First-principles data

Q: What does PBEsol give for orthorhombic Ti2SrBaO6 (#38) (ε_biax = +0.5% in the (010) plane)?
A: The hole effective mass (harmonic mean over directions) is 1.187 m₀, the E_strained − E_unstrained is 0.580 meV atom⁻¹ and the average in-plane stress (tensile positive) is 1.653 GPa.

Task: estimate the optB88-vdW result for fcc Ag.
Answer: cell volume per atom 18 Å^3/atom
Experimentally, it has a volume of 17.05 Å³/atom (293 K, diffraction).

Q: What does PBE give for trigonal Ta6CN2 (#149)?
A: The stiffness matrix element C33 is 488.3 GPa, the stiffness matrix element C44 is 163.2 GPa, the νH is 0.271, the longitudinal acoustic velocity (polycrystalline average) is 5.625 km s⁻¹, the polycrystalline transverse sound velocity is 3.154 km s⁻¹ and the Debye temperature derived from elastic moduli is 437.6 K.

Task: estimate the SevenNet-0+D3(BJ) (machine-learned potential) result for orthorhombic Zr2SrBaO6 (#65).
Answer: cell volume per atom 15 Å^3/atom

Task: estimate the PBEsol result for trigonal GeSnC (#156).
Answer: ρ 6.107 g/cm³, avg. NN distance rNN 2.130 Å, lattice parameter a 3.322 Å, c 11.57 Å and ⟨d⟩ from the Sn site to its 4 NNs 2.654 Å

Task: estimate the LDA result for cubic MnNi6Se8 (#225).
Answer: magnetization M 0.2 μB per atom

Q: What does PBEsol give for monoclinic AlSbP2F2 (#10)?
A: The cell volume per atom is 19 Å^3/atom.

Task: estimate the PET-OMat-S (machine-learned potential) result for monoclinic Zn6S2Se3Te (#8).
Answer: cell volume per atom 23 Å^3/atom

Q: What does MACE-MPA-0 (machine-learned potential) give for hexagonal SnCu3 (#194) (under uniaxial strain of +1.5% in the [1-100] direction)?
A: The cell volume per atom is 15 Å^3/atom.
In the lab, unstrained SnCu3 (Cmcm) shows a volume of 14.29 Å³/atom (293 K, diffraction).

Task: estimate the Stillinger-Weber (force field) result for tetragonal ZnCdTe2 (#115).
Answer: cell volume per atom 31 Å^3/atom

Q: What does PBEsol give for B2 ZnAg?
A: The density of states within about 0.2 eV of the Fermi energy is 0.242 states/eV per atom and the average vF is 14.65 10⁵ m/s.

Q: What does PBEsol give for monoclinic Mn2PBr (#8) (under uniaxial strain of +2% in the [100] direction)?
A: The density of states within about 0.4 eV of the Fermi energy is 0.398 states/eV per atom and the maximum site-projected spin moment is 3.695 Bohr magnetons.

Q: What does GW (G0W0 from PBE) give for rhombohedral MgGeN2 (#166)?
A: The calculated Eg is 3.4 eV.
Measurements on MgGeN2 (Pna21) find a band gap of 4.28 eV (film, optical transmittance).

Q: What does LDA give for tetragonal ZnO (#129) (remark: doubtful: it relaxed to a cell whose proportions differ from the given one's by over 8%)?
A: The cell volume per atom is 10 Å^3/atom.
Experimentally, ZnO (P63mc) has a volume of 11.90 Å³/atom (293 K, diffraction).

Task: estimate the PBEsol result for monoclinic InCo2Sb (#4).
Answer: lattice parameter a 4.933 Å, lattice parameter b 4.919 Å, c 4.980 Å, ρ 9.757 g/cm³, avg. NN distance rNN 2.523 Å and β angle of the conventional unit cell 93.24 °

Q: What does PBE+U give for monoclinic NiCa2As2O8 (#12)?
A: The maximum site-projected spin moment is 1.800 Bohr magnetons.